DFT results

Task: estimate the r²SCAN+D3(BJ) result for In4TeSe2S in P3m1, no. 156.
Answer: ΔEf -0.6 eV per atom

Q: What does WC give for CaCu5-type LaCu5 in P6/mmm (remark: doubtful: it includes the strain energy of another functional's geometry)?
A: The ΔEf is -0.1 eV per atom.
Experiment gives it a formation enthalpy of -75.7 kJ/mol (298 K).

Task: estimate the SevenNet-0 (machine-learned potential) result for VAlS4 in Cmmm, no. 65.
Answer: ΔEf -0.7 eV per atom

Task: estimate the PBEsol result for Sn2SrBaSe6 in Imm2, no. 44.
Answer: ΔEf -0.9 eV per atom

Q: What does PBEsol give for Al3GaO6 in R32 (R32 order with 39% unlike pairs) (remark: doubtful: it includes the strain energy of another functional's geometry)?
A: The ΔEf is -2.8 eV per atom.

Task: estimate the PBE result for Ti3Lu4O12 in R-3, no. 148 (remark: doubtful).
Answer: ΔEf -3.3 eV per atom

Q: What does PBE give for Fe2TbSiC in Cmcm, no. 63?
A: The ΔEf is -0.5 eV per atom.

Task: estimate the r²SCAN+D3(BJ) result for SbPF10 in P-1, no. 2 (remark: doubtful: it includes the strain energy of another functional's geometry).
Answer: ΔEf -2.5 eV per atom

Task: estimate the PBE result for Zn3MgHg2Se6 in Cm, no. 8.
Answer: ΔEf -0.6 eV per atom

Q: What does PBEsol give for FeMn3La4Si4 in Pmm2, no. 25?
A: The ΔEf is -0.5 eV per atom.

Q: What does PBE give for CuCdZnO3 in Imm2?
A: The ΔEf is -0.9 eV per atom.

Task: estimate the PET-OMAD-S+D3(BJ) (machine-learned potential) result for ordered Sn0.125Si0.875C in R3m, no. 160.
Answer: ΔEf -0.1 eV per atom

Task: estimate the PBEsol result for wurtzite gallium(III) nitride in P6_3mc, no. 186.
Answer: ΔEf -0.5 eV per atom
Experimentally, it has a formation enthalpy of -160 kJ/mol (298 K, thermochemical tables).

Q: What does LDA give for Sc2RuLi in Fm-3m, no. 225?
A: The ΔEf is -0.4 eV per atom.

Q: What does rev-vdW-DF2 give for Sn4C3Ge in R3m?
A: The ΔEf is 0.7 eV per atom.

Q: What does PBEsol give for WTaO4 in Cmmm, no. 65?
A: The ΔEf is -2.3 eV per atom.

Q: What does SevenNet-l3i5 (machine-learned potential) give for TiAgCs2F6 in Fm-3m, no. 225?
A: The ΔEf is -2.8 eV per atom.

Task: estimate the PBEsol result for V2HgCdO7 in C2, no. 5.
Answer: ΔEf -1.9 eV per atom

Task: estimate the r2SCAN result for NaK5Te3 in P-62m, no. 189 (remark: doubtful: it includes the strain energy of another functional's geometry).
Answer: ΔEf -1.0 eV per atom

Task: estimate the BLYP result for GeOHCl in Pmm2.
Answer: ΔEf -0.9 eV per atom

Q: What does PBEsol give for ordered Zr0.5Ti0.5Si in Pmn2_1, no. 31?
A: The ΔEf is -0.9 eV per atom.

Q: What does PBE give for NbVO4 in P-42_1m, no. 113?
A: The ΔEf is -2.5 eV per atom.

Task: estimate the LDA result for Cu3Au-type InAg3.
Answer: ΔEf -0.1 eV per atom

Task: estimate the PET-OMAD-S (machine-learned potential) result for ordered Ga0.5In0.5N in Cm, no. 8.
Answer: ΔEf -0.3 eV per atom

Task: estimate the PET-OMat-S (machine-learned potential) result for Ga5AlP3As3 in Pmm2.
Answer: ΔEf -0.4 eV per atom

Q: What does PBE give for PdAu2InSn in P3m1?
A: The ΔEf is -0.2 eV per atom.

Q: What does PBEsol give for t-zirconium dioxide?
A: The ΔEf is -3.5 eV per atom.
As measured, ZrO2 (phase not stated) has a formation enthalpy of -1098 kJ/mol (298.15 K).

Q: What does MACE-MPA-0 (machine-learned potential) give for ZrSi3C4 in P3m1, no. 156?
A: The ΔEf is -0.1 eV per atom.

Task: estimate the r2SCAN result for HfSi2CGe2 in Cm, no. 8.
Answer: ΔEf 0.1 eV per atom

Q: What does r2SCAN give for IrYKO4 in I4mm, no. 107 (remark: doubtful: it includes the strain energy of another functional's geometry)?
A: The ΔEf is -2.0 eV per atom.

Task: estimate the PBEsol result for Ni2Pt2SiGe3 in Pm, no. 6.
Answer: ΔEf -0.5 eV per atom

Q: What does MACE-MPA-0+D3(BJ) (machine-learned potential) give for ordered Ge0.5Si0.5O2 in P2_1, no. 4?
A: The ΔEf is -2.4 eV per atom.